{"compound": "monoclinic TaYBa2O6", "space_group": "C2/m, #12", "system": "on the lattice of Ba2LaTaO6", "experiment": "unstrained TaYBa2O6 (Fm-3m): band gap = 4.6 eV (powder, diffuse reflectance)", "method": "WC", "computed E_g^dir [eV]": 3.240}
{"compound": "rhombohedral Ga2In3As4Sb", "space_group": "R3m, #160", "system": "at 4.5 GPa", "method": "PBEsol", "mean atomic volume [Å³/atom]": 25.4}